Computed values

| compound | symmetry | system | method | remark | result | measured |
|---|---|---|---|---|---|---|
| Sb₃Al₂AsN₂P₂ | #8 | - | HSE06 | - | density of states within about 0.2 eV of the Fermi energy 0.063 states/eV per atom | - |
| body-centered cubic molybdenum | - | under uniaxial strain of +3% in the [001] direction | LAK | - | density of states within about 0.2 eV of the Fermi energy 0.556 states/eV per atom; mean carrier speed at the Fermi energy 7.961 10⁵ m/s; Drude plasma energy ħω_p averaged over directions 7.904 eV; intraband plasma energy for polarisation parallel to the basal plane 7.930 eV; intraband plasma frequency ωp (E ∥ c) 7.851 eV; ρ0λ averaged over transport directions 7.071 10⁻¹⁶ Ω m² | Mo (Im-3m): product of resistivity and mean free path = 6.2 10⁻¹⁶ Ω m² (film, 295 K, by Fuchs' model, Fuchs-Sondheimer fit of resistivity against thickness); unstrained Mo (Im-3m): plasma energy = 7.5 eV, plasma energy = 7.46 eV (by Drude fit to optical constants) |
| Co₂Ru₃Mo | #187 | - | rMS-RPBEl | - | density of states within about 0.2 eV of the Fermi energy 0.949 states/eV per atom; DOS spin polarization near EF 1.58 %; largest on-site spin moment 1.396 Bohr magnetons | - |
| AuCaC₂ | #38 | - | r2SCAN | - | density of states within about 0.2 eV of the Fermi energy 0.256 states/eV per atom; mean carrier speed at the Fermi energy 5.271 10⁵ m/s; Drude plasma energy ħω_p averaged over directions 3.733 eV; ρ0λ averaged over transport directions 20.34 10⁻¹⁶ Ω m² | - |
| Hf₃N | #182 | - | revTPSS | - | density of states within about 0.2 eV of the Fermi energy 0.392 states/eV per atom | - |
| ZnAuCd₂Ba | #107 | keeping the BaMg₂AuZn lattice | r2SCAN+rVV10 | - | density of states within about 0.2 eV of the Fermi energy 0.579 states/eV per atom | - |
| SnV₂ | #139 | pressurized to 6 GPa | r2SCAN-L | - | density of states within about 0.2 eV of the Fermi energy 0.664 states/eV per atom; mean carrier speed at the Fermi energy 3.211 10⁵ m/s | - |
| TiP₄ | #12 | keeping the VP₄ lattice | vdW-DF3-opt1 | - | density of states within about 0.2 eV of the Fermi energy 0.406 states/eV per atom | - |
| PtTi₂N | #166 | - | HISS | - | density of states within about 0.2 eV of the Fermi energy 0.383 states/eV per atom; mean carrier speed at the Fermi energy 5.294 10⁵ m/s | - |
| TaGe | #187 | - | HSE12s+SOC | - | density of states within about 0.2 eV of the Fermi energy 0.288 states/eV per atom; mean carrier speed at the Fermi energy 8.096 10⁵ m/s | - |
| InNi₂PdSb | #156 | - | PBEsol | - | density of states within about 0.2 eV of the Fermi energy 0.534 states/eV per atom; Voigt–Reuss–Hill shear modulus 50.77 GPa; isotropic Young's modulus in the Voigt–Reuss–Hill (VRH) scheme 136.0 GPa; c11 216.0 GPa; c12 139.0 GPa; c13 80.91 GPa | - |
| Zr2ReRh | P4/mmm | on the lattice of Zr2FeRh | GAM | - | density of states within about 0.2 eV of the Fermi energy 0.337 states/eV per atom | - |
| NbTa₂C₂Si | #107 | - | vdW-DF3-opt2 | - | density of states within about 0.2 eV of the Fermi energy 0.283 states/eV per atom | - |
| FeLa₃Ge | #99 | - | HSE06 | - | density of states within about 0.2 eV of the Fermi energy 0.378 states/eV per atom | - |
| V4GaGe | P4/mmm | -1% biaxial strain in the (001) plane | AM05 | - | density of states within about 0.2 eV of the Fermi energy 0.745 states/eV per atom; strain energy 2.972 meV/atom; average in-plane normal stress (+ tensile, − compressive) -3.531 GPa | - |
| Sc₃Se₂S₂ | #12 | +1% isotropic strain within the (001) plane | MS-PBEl | - | density of states within about 0.2 eV of the Fermi energy 0.293 states/eV per atom | - |
| nickel monoaluminide | #198 | - | PBEsol | - | density of states within about 0.2 eV of the Fermi energy 0.355 states/eV per atom; Voigt–Reuss–Hill shear modulus 85.89 GPa; isotropic Young's modulus in the Voigt–Reuss–Hill (VRH) scheme 219.8 GPa; c11 300.8 GPa; c12 99.13 GPa; c44 77.16 GPa | NiAl (Pm-3m): shear modulus = 70 GPa (single crystal, aggregate average of measured single-crystal constants); NiAl (Pm-3m): Young's modulus = 195 GPa (single crystal, scanning acoustic microscopy and depth-sensing indentation) |
| ZrHf₂SeTe₅ | #156 | - | HSE06+D3(BJ) | - | density of states within about 0.2 eV of the Fermi energy 0.165 states/eV per atom | - |
| CuNiWTa | #47 | - | PBEsol | - | density of states within about 0.2 eV of the Fermi energy 0.759 states/eV per atom; mean carrier speed at the Fermi energy 3.874 10⁵ m/s; Voigt–Reuss–Hill shear modulus 84.66 GPa; isotropic Young's modulus in the Voigt–Reuss–Hill (VRH) scheme 227.0 GPa; Poisson's ratio (Voigt–Reuss–Hill average) 0.341; aggregate compressional wave velocity VP 4.868 km/s | - |
| LaNiSi2 | R-3m | on the lattice of SrNiSi2 | HISS | - | density of states within about 0.2 eV of the Fermi energy 0.304 states/eV per atom; mean carrier speed at the Fermi energy 7.344 10⁵ m/s | - |
| Bi₂LiLa | #129 | - | r2SCAN | doubtful | density of states within about 0.2 eV of the Fermi energy 0.247 states/eV per atom | - |
| Ti3InC | Cmmm | - | HSE06 | - | density of states within about 0.2 eV of the Fermi energy 0.386 states/eV per atom | - |
| RhAl | #141 | keeping the AlCu lattice | HISS | - | density of states within about 0.2 eV of the Fermi energy 0.512 states/eV per atom; mean carrier speed at the Fermi energy 5.440 10⁵ m/s | - |
| ZnNi₃ | #221 | keeping the Ni₃Al lattice | PBEsol+SOC | - | density of states within about 0.2 eV of the Fermi energy 1.096 states/eV per atom; largest on-site spin moment 0.419 Bohr magnetons; maximum absolute site-resolved orbital moment m_orb 0.038 Bohr magnetons | - |
| CuRhMo₃Ti₃ | #146 | - | HSE12 | - | density of states within about 0.2 eV of the Fermi energy 0.468 states/eV per atom | - |
| Hf4IrAu | P4/mmm | +2% uniaxial strain along [001] | TPSS | - | density of states within about 0.2 eV of the Fermi energy 0.511 states/eV per atom | - |
| La2Co2PbSi | P4mm | - | r2SCAN | - | density of states within about 0.2 eV of the Fermi energy 0.500 states/eV per atom; DOS spin polarization near EF -23.40 %; largest on-site spin moment 1.582 Bohr magnetons | - |
| Ti₂WTa₂C₅ | #156 | - | HSE06 | - | density of states within about 0.2 eV of the Fermi energy 0.303 states/eV per atom | - |
| Ta4GeSn3 | Cm | - | PBEsol | - | density of states within about 0.2 eV of the Fermi energy 0.712 states/eV per atom | - |
| Mo₃VN₄ | #164 | - | LDA | - | density of states within about 0.2 eV of the Fermi energy 0.411 states/eV per atom | - |
| α-molybdenum monoboride | - | applied [110]–[001] shear of +1.5% | vdW-DF3-opt1 | - | density of states within about 0.2 eV of the Fermi energy 0.338 states/eV per atom; strain energy 1.564 meV/atom; shear stress τ 3.260 GPa | - |
| Sn₄Ni₂Pd | #166 | pressurized to 4 GPa | r2SCAN | - | density of states within about 0.2 eV of the Fermi energy 0.313 states/eV per atom | - |